Computed values

When rhombohedral double perovskite Ba2BiTaO6 (ε_biax = +2% in the (0001) plane, all other strains zero) is calculated with DFT (PBEsol) (remark: doubtful), the hole mass (harmonic mean over directions) is 0.430 m_e.
We ran DFT (PBE) on paraelectric lithium niobate and found that its lattice constant a is 5.222 Å, its lattice constant c is 13.78 Å, its density is 4.525 g/cm³, its mean distance to the nearest neighbour is 1.989 Å and its shortest distance from Nb to another atom is 1.995 Å. Experiment gives LiNbO3 (R-3c) a = 5.138, c = 13.499 Å (diffraction). Experiment gives LiNbO3 (R3c) a density of 4.7 g/cm³ (single crystal, trigonal 3m).
We ran r2SCAN meta-GGA on Cd2 Mg3 O5 (I-4m2) (remark: doubtful: it includes the strain energy of another functional's geometry) and found that its energy of formation is -2.2 eV/atom.
When Al2PSb (P3m1) is calculated with DFT-LDA, the volume is 24 Å³/atom.
We ran PET-OMat-S+D3(BJ) (machine-learned potential) on S1 Se1 Te2 Zn4 (P-42m) and found that its elastic constant C44 is 32.50 GPa, its Poisson's ratio (Hill average) is 0.309, its longitudinal speed of sound in a polycrystal is 4.083 km/s, its transverse speed of sound in a polycrystal is 2.147 km/s and its elastic Debye temperature is 246.1 K.
When Cr1 Re1 S6 (P4/m) is calculated with DFT (PBEsol), the lattice constant a is 5.819 Å, the lattice constant c is 4.468 Å, the density is 4.725 g/cm³, the mean distance to the nearest neighbour is 2.162 Å, the shortest distance from Re to its first shell of neighbours is 2.234 Å and the longest distance from Re to its first shell of neighbours is 2.335 Å.
When Fe1 Ga4 La2 Ni1 (Amm2) (biaxially strained by +3.6% in the (001) plane) is calculated with PET-OMat-S (machine-learned potential), the energy relative to the unstrained cell is 19.38 meV/atom and the mean in-plane stress, positive in tension is 4.141 GPa.
We ran DFT (PBEsol) on ZrSiO4 (I-4m2) and found that its volume is 11 Å³/atom. As measured, ZrSiO4 (I41/amd) has a volume of 10.99 Å³/atom (diffraction).
We ran TPSS on Mn1 O2 Zn1 (P3m1) (remark: not the ground state) and found that its density of states within about 0.2 eV of the Fermi level is 0.098 states/eV per atom, its spin polarisation near the Fermi level is 78.12 % and its largest spin moment on one atom is 4.404 μB.
When manganese telluride (MnTe) (P6_3/mmc) (under +0.75% shear between [0001] and [1-100]) is calculated with LDA (VWN), the mean Fermi velocity is 3.010 10⁵ m/s and the largest spin moment on one atom is 3.670 μB. In experiments on unstrained MnTe (NiAs type, P63/mmc), the ordered moment is 5 μB (for Mn).
When aluminum phosphide (AlP) (F-43m) (in the unit cell of AlAs) is calculated with r2SCAN meta-GGA, the Poisson's ratio (Hill average) is 0.163, the longitudinal speed of sound in a polycrystal is 7.570 km/s, the transverse speed of sound in a polycrystal is 4.805 km/s and the elastic Debye temperature is 554.2 K. Experiment gives unstrained AlP (F-43m) a Debye temperature of 687 K (300 K).
When Co4 Ho1 Si4 Tb2 (Immm) is calculated with DFT (PBE), the volume is 16 Å³/atom.
We ran DFT (PBEsol) on Hg3 Pb1 Se1 Te3 (P4/mmm) (pressurized to 6 GPa) and found that its lattice constant a is 5.897 Å, its lattice constant c is 5.814 Å, its density is 10.44 g/cm³, its mean distance to the nearest neighbour is 2.907 Å, its shortest distance from Se to its first shell of neighbours is 2.907 Å and its longest distance from Se to its first shell of neighbours is 2.948 Å.
When FePt2Ni9 (P4/mmm) is calculated with DFT (PBEsol), the net moment is 0.8 μB/atom.
When Al4 As1 Sb3 (Cmmm) is calculated with DFT (PBEsol), the volume is 21 Å³/atom.
We ran MACE-MPA-0 (machine-learned potential) on As1 Ba1 Cl1 Mg1 (P4/nmm) and found that its volume is 29 Å³/atom.